HSE06 run on GaCrO3 (R-3) finished: calculated energy gap = 5.08 eV
DD-RSH-CAM with spin-orbit coupling run on In2Ga4O9 (P-3c1) finished: calculated energy gap = 4.93 eV
HSE06 run on Na3GeTaSi3O12 (Cc) finished: calculated energy gap = 5.72 eV
PBEsol run on Ca2CuGa (P21/m) finished: calculated energy gap = 0.00 eV
HSE06 run on Hf7TiO16 (P-1) finished: calculated energy gap = 4.57 eV
DD-r²SCANH with spin-orbit coupling run on TlP5 (Pmc21) finished: calculated energy gap = 1.78 eV
r2SCAN run on NbPd9Cd2 (P4/mmm) finished: calculated energy gap = 0.00 eV
HSE06 run on CuInSiTe4 (I-4) finished: calculated energy gap = 1.80 eV
HSE06 run on Zr3TeCl7 (P3m1) finished: calculated energy gap = 1.17 eV
HSEsol run on LaCuOTe (P4/nmm) finished: calculated energy gap = 2.14 eV [measured: band gap = 2.4 eV (indirect)]
HSEsol run on Cu8HgBe15Ga8Te32 (P-4) finished: calculated energy gap = 1.63 eV
GW (G₀W₀@r²SCAN) run on ZnInAsTe (Pmn21), start: r²SCAN finished: calculated energy gap = 1.32 eV
HSE06 run on ZrV2O7 (Pa-3) finished: calculated energy gap = 4.05 eV [measured: optical gap = 2.05 eV (ceramic, 298 K, UV-vis absorption)]
r²SCANh run on LiZnN (F-43m) finished: calculated energy gap = 1.78 eV [measured: band gap = 1.98 eV (photoacoustic spectroscopy)]
HSE06 run on Sc23Al40PO96 (C222) finished: calculated energy gap = 4.59 eV
HSE06 run on Cu2InAlSe2S2 (P1) finished: calculated energy gap = 1.73 eV
G0W0 with spin-orbit coupling run on SrZrO3 (Pnma) finished: calculated energy gap = 5.89 eV
HSE06 run on Na2MgTe2 (Ibam) finished: calculated energy gap = 2.90 eV
r2SCAN run on MoOsBe4 (F-43m) finished: calculated energy gap = 0.00 eV
r²SCAN+rVV10 run on CaGa(HAsO4)(AsO4)·2H2O (P21) finished: calculated energy gap = 4.04 eV
HSE06 run on Ca2ZrO4 (Pbca) finished: calculated energy gap = 5.55 eV
HSE06 run on PbZrO4 (P2/c) finished: calculated energy gap = 3.31 eV
r²SCAN+rVV10 run on Pr3GeCl3 (I4132) (remark: 4f levels left out) finished: calculated energy gap = 0.00 eV
HSE06 run on NiIn15Sb8P8 (C2) finished: calculated energy gap = 0.00 eV